Calculated properties

Within DFT (PBE), Ga<sub>2</sub>AlAs<sub>3</sub> (Cm, no. 8) (-1.5% strain applied along the [100] axis) is found to have an average electron effective mass of 0.04 m_0.

Cd<sub>2</sub>SSe (P3m1, no. 156) was studied in PBE+D3(BJ), where its total-energy difference E − E(ordered Pmc21) equals 3.833 meV atom⁻¹.

GaAl<sub>7</sub>P<sub>8</sub> (Pm, no. 6) (+2% strain applied along the [010] axis) was studied in DFT (PBEsol), where its cell volume per atom equals 20.6 Å3/atom.

Within DFT (PBEsol), Ba2MnCoO6 (P4/mmm) is found to have a net magnetization of 0.55 μB/atom.

A sheet of H2FeO2 was studied in HSE06 hybrid DFT, where its EA equals 1.06 eV.

Within PBE+SOC, Zr<sub>3</sub>TiO<sub>8</sub> (I-42m, no. 121) is found to have a cell volume per atom of 11.3 Å3/atom.

Within SevenNet-l3i5 (machine-learned potential), C15 ScNi<sub>2</sub> is found to have a cell volume per atom of 13.7 Å3/atom. Experimentally, it has a volume of 13.84 Å³/atom (diffraction).

A sheet of In6Se5S was studied in revPBE (remark: doubtful), where its EA equals 4.52 eV.